Simulation summary

We ran rVV10 on RhNi (R-3m) (on the lattice of CoNi) and found that its electronic density of states near the Fermi level (within about 0.2 eV) is 1.676 states/eV per atom, its ⟨vF⟩ is 3.264 10⁵ m/s and its maximum site-projected spin moment is 0.001 Bohr magnetons.
We ran DFT-PBE on Pb2HfZrO6 (P4/mmm) (P = 8 GPa) and found that its volume is 14 Å³ per atom.
When Mg3SeTe2 (Imm2) (+0.75% biaxial strain in the (010) plane) is calculated with CHGNet 0.3.0 (machine-learned potential), the volume is 32 Å³ per atom.
When AlSbP2Br2 (P2/m) is calculated with PBEsol+D3(BJ), the electronic density of states near the Fermi level (within about 0.2 eV) is 0.237 states/eV per atom.
We ran LAK on Ca3Ti2SnO9 (Amm2) and found that its hole effective mass (harmonic mean over directions) is 2.696 m_e.
When IrPtSi2 (Pmc21) is calculated with DFT (LDA) (remark: doubtful: it includes the strain energy of another functional's geometry), the enthalpy of formation is -0.8 eV/atom.
We ran rSCAN on W3MoTe8 (P-6m2) (remark: doubtful) and found that its hole effective mass (harmonic mean over directions) is 0.514 m_e.
When TiMo3CN3 (P3m1) is calculated with vdW-DF-cx, the enthalpy of formation is -1.0 eV/atom.
When AgGaSeTe (R3m) is calculated with PBE+D3(BJ), the crystallographic density Dx is 6.423 g/cm^3, the nearest-neighbor distance averaged over all atoms is 2.570 Å and the cell length a is 3.676 Å.
When vanadium monohydride (Fm-3m) (lattice parameters set to NiH values) is calculated with DFT-r2SCAN (remark: without LO-TO splitting), the highest Γ-point phonon frequency is 1399 1/cm.
When WTa (P21/m) is calculated with revPBE, the electronic density of states near the Fermi level (within about 0.2 eV) is 0.751 states/eV per atom and the ⟨vF⟩ is 5.568 10⁵ m/s.
When AgTl (P4/mmm) is calculated with DFT-r2SCAN (remark: doubtful: it relaxed to a cell whose proportions differ from the given one's by over 8%), the enthalpy of formation is 0.2 eV/atom.
In experiments on PbS0.5Se0.5 (alloy, Fm-3m), the band gap is 0.33 eV (300 K). When Pb2SSe (R-3m) is calculated with DFT-HSE06, the theoretical minimum direct band gap is 0.673 eV.
When cadmium zirconate (R3c) is calculated with DFT-PBEsol, the hole effective mass (harmonic mean over directions) is 2.265 m_e, the Hill-averaged shear modulus GH is 66.76 GPa, the VRH-averaged elastic modulus E is 177.9 GPa, the c11 is 297.9 GPa and the c12 is 159.8 GPa.
We ran SevenNet-0 (machine-learned potential) on Sc2InGaO6 (P-3m1) and found that its lowest optical phonon frequency at Γ (imaginary shown as negative) is 56.52 1/cm.
When MgHgSe2 (P3m1) (-0.75% [1-100] uniaxial strain) is calculated with GW (G0W0@PBE), the theoretical minimum direct band gap is 0.805 eV.
We ran PET-MAD-S 1.6 (machine-learned potential) on Ga2AlN3 (I-4m2) and found that its volume is 11 Å³ per atom.
We ran PBEsol+D3(BJ) on γ-phosphorus(V) nitride ((001) in-plane biaxial strain of -1.2%) (remark: doubtful) and found that its hole effective mass (harmonic mean over directions) is 1.094 m_e.
We ran EAM (force field) on Mo6PtAl (Pm-3) (-1.5% [110] uniaxial strain) and found that its E_strain is 2.884 meV per atom and its uniaxial normal stress (compression negative) is -3.771 GPa.
When HfNb3O8 (Immm) (-2% biaxial strain in the (001) plane) is calculated with MACE-MPA-0 (machine-learned potential), the volume is 12 Å³ per atom.
Experiment gives Fe0.25Co0.25Ni0.25Pt0.25 (alloy, Fm-3m) a saturation moment per atom of 1.456 μB (50 K, isothermal magnetization curve). We ran DFT-r2SCAN on FeCoPtNi (Pmmm) and found that its magnetization M is 1.5 μ_B/atom.
When Sn2Ge3Si3 (Cm) is calculated with GLLB-SC (remark: doubtful), the me* is 0.13 m_e.
We ran DFT-PBEsol on Ga3NPAs (Cm) and found that its crystallographic density Dx is 5.129 g/cm^3, its nearest-neighbor distance averaged over all atoms is 2.137 Å, its cell length a is 19.18 Å, its b is 3.665 Å, its c is 6.426 Å and its cell angle beta (conventional cell) is 109.4 °.
Measurements on CaO (Fm-3m) find a volume of 13.95 Å³/atom (298 K, diffraction). When rock-salt CaO (Fm-3m) is calculated with DFT (LDA), the volume is 13 Å³ per atom.